Calculated properties

DFT-HSE06 predicts that rock-salt AgBr (Fm-3m) has a computed Eg of 2.02 eV. When it is measured, the band gap is 2.5 eV (powder, UV-vis diffuse reflectance).
DFT-PBE predicts that Li2InPb (Fm-3m) (+3% biaxial strain in the (001) plane, other dimensions held) has a computed Eg of 0.00 eV.
DFT-PBE gives Al1 Fe1 Mn1 Sb1 (P21) a computed Eg of 0.00 eV.
HSE06@PBE predicts that Au1 Cs1 Te1 (Pmma) has a computed Eg of 1.70 eV.
mBJ gives Na4Mg2SeS3 (Fmm2) a computed Eg of 4.61 eV.
DFT-PBEsol predicts that Co1 Ge4 Ni2 Ru1 (Pm) (ε_biax = -1.5% in the (001) plane) has a computed Eg of 0.00 eV.
TASK predicts that fluorite-type SrF2 has a computed Eg of 10.24 eV.
HSE06@PBE gives hexagonal La2O3 a computed Eg of 5.72 eV. When La2O3 (P-3m1) is measured, the band gap is 5.8 eV (hexagonal).
DFT-r2SCAN predicts that CdCl2-type NiCl2 has a computed Eg of 2.15 eV. In the lab, it shows a band gap of 4.7 eV.
PBE0@PBE gives Ge3 Hf1 O8 (Immm) a computed Eg of 4.12 eV.
PBE+D3 predicts that beta-Si3N4 (initial space group P63/m) has a computed Eg of 4.26 eV. Experiment gives Si3N4 (Fd-3m) a band gap of 5.05 eV.
optB86b-vdW predicts that Ge3 Ni5 (C2/c) has a computed Eg of 0.00 eV.
DFT-r2SCAN predicts that In2 N1 P1 Sr4 (Amm2) has a computed Eg of 0.00 eV.
DFT-r2SCAN gives a sheet of GaI3 a computed Eg of 1.75 eV.
DFT-PBEsol predicts that Ag3 Co3 Fe2 (P4mm) has a computed Eg of 0.00 eV.
DFT-PBE gives a 2D sheet of C2 Co1 N2 S2 (under an in-plane biaxial strain of +2%) a computed Eg of 0.00 eV.